Calculated properties

PBE gives the (10-10) surface plane of delafossite AgCrO$_2$ (film 5.2 angstroms in thickness) (remark: not the ground state) a work function Φ of 4.5 eV.

In experiments on ScAlO3 (perovskite, Pnma), the shear modulus is 140 GPa (isotropic aggregate value). MACE-MPA-0+D3(BJ) (machine-learned potential) predicts that ScAlO$_3$ (#161) has a polycrystalline shear modulus in the Voigt-Reuss-Hill approximation of 105.2 GPa, an isotropic Young's modulus in the Voigt–Reuss–Hill (VRH) scheme of 264.9 GPa, an elastic modulus C$_{11}$ of 378.5 GPa, an elastic modulus C$_{12}$ of 166.2 GPa, an elastic modulus C$_{13}$ of 95.05 GPa and an elastic modulus C$_{33}$ of 243.7 GPa.

PBE+D3(BJ) gives Zn$_2$TeS (#115) a mean atomic volume of 23 Å3/atom.

PBEsol predicts that the (100) surface plane of Pt$_2$SnSi (#31) (film 7.2 angstroms in thickness) has a γ$_{surf}$ of 1.4 J/m².

PBE gives the (10-10) surface plane of Ti$_3$CN$_2$ (#164) (film 7.9 angstroms in thickness) an electronic DOS in a window of about ±0.2 eV centered on the Fermi energy of 0.414 states/eV per atom.

PBE predicts that the (11-20) surface plane of InSc$_2$N$_3$ (#156) (film 6.9 angstroms in thickness) (remark: doubtful: it includes the strain energy of another functional's geometry) has a γ$_{surf}$ of 1.5 J/m².

rev-vdW-DF2 gives a nanosheet of 3R-WS$_2$ (number of layers: 2) an energy of cleavage of 0.4 J/m².

r2SCAN predicts that neutral N at an interstitial site in In$_2$GaTe$_3$ (#164) (simulation box of 24 atoms) has an electronic DOS in a window of about ±0.4 eV centered on the Fermi energy of 0.378 states/eV per atom.

PBE gives substitutional Au on the Cu site (5-fold site) in SrCu$_2$Sb$_2$ (#129) (with 12.5% gold) a lattice parameter along the a axis of 4.587 Å, a c of 11.10 Å, a mean dopant–neighbour distance over the 5 closest atoms of 2.864 Å and a lattice volume change on a per-atom basis of 2.171 %.

PET-OMat-S (machine-learned potential) predicts that Hf3Zn2CoGa3 (P-6) has a bulk modulus B of 114 GPa.

TPSS gives a neutral Y-on-In antisite (site 1 of 2) in YSc2In2N5 (R3m) (30-atom cell, from the pure elements) (remark: doubtful: it includes the strain energy of another functional's geometry) a formation enthalpy of -3.9 eV.

In experiments on SiO2 (P3221), a = 4.913, c = 5.405 Å (alpha-quartz, powder XRD) and the density is 2.65 g/cm³ (β-quartz (low-temperature, trigonal), 298 K). PBEsol gives α-quartz SiO2 (P3221) a lattice parameter along the a axis of 4.958 Å, a c of 5.452 Å, a density ρ of 2.579 g/cm3, an average nearest-neighbour interatomic distance of 1.621 Å and a minimum atomic pair distance r$_{min}$ of 1.621 Å.

r2SCAN+D3(BJ) predicts that a sheet of As2Se3 (C2/m) (2 layers) has a valence band maximum below the vacuum level of 5.2 eV.

r2SCAN+rVV10 gives substitutional Cd on the Al site (6-fold site) in YAl$_3$N$_4$ (#12) (1/12 substitution) (remark: doubtful: the moment doesn't fit the electron count, so bands are partly filled on this k-mesh) a computed largest gap near E$_F$ of 2.222 eV and a computed occupied-unoccupied gap of 0.000 eV.

rev-vdW-DF2 predicts that Ge$_2$Sc$_2$Se$_5$ (#164) has a lattice parameter along the a axis of 3.915 Å, a c of 15.92 Å, a density ρ of 4.950 g/cm3, an average nearest-neighbour interatomic distance of 2.721 Å and an average interlayer spacing of 15.92 Å.

LDA gives Mn$_2$Fe$_3$Co$_3$ (#166) a net spin moment of 2.0 μB/atom.

PBEsol predicts that Ag$_3$Au$_3$In$_2$ (#25) has an electronic DOS in a window of about ±0.4 eV centered on the Fermi energy of 0.272 states/eV per atom.

PET-OMAD-S (machine-learned potential) predicts that the (11-20) surface plane of KYS$_2$ (#166) (film 8.1 angstroms in thickness) has a γ$_{surf}$ of 0.7 J/m².

PBEsol predicts that a neutral missing Hf atom (next to 2 C and 4 N) in Hf$_4$CN$_3$ (#65) (supercell size: 32 atoms, reference: pure elements) has a formation enthalpy of 4.1 eV.

WC gives the (010) surface plane of BaAg$_2$SnS$_4$ (#23) (film 3.6 angstroms in thickness) a valence band maximum below the vacuum level of 5.9 eV.

r2SCAN gives the (010) surface of PdNiGe2 (Pmn21) (11.2 Å film) an electronic DOS in a window of about ±0.2 eV centered on the Fermi energy of 0.421 states/eV per atom.

PBE+D3(BJ) predicts that substitutional Sb on the S site (site 2 of 2) in In$_2$SeS (#6) (1/8 substitution) has a ΔE$_{sub}$ of 2.0 eV.

PBEsol predicts that B$_6$P$_5$N (#157) (remark: doubtful: it includes the strain energy of another functional's geometry) has a formation enthalpy of -0.4 eV per atom.

MACE-MPA-0 (machine-learned potential) gives NiZnInBi (#156) (remark: without LO-TO splitting) a highest optical phonon frequency at Γ of 186 cm⁻¹.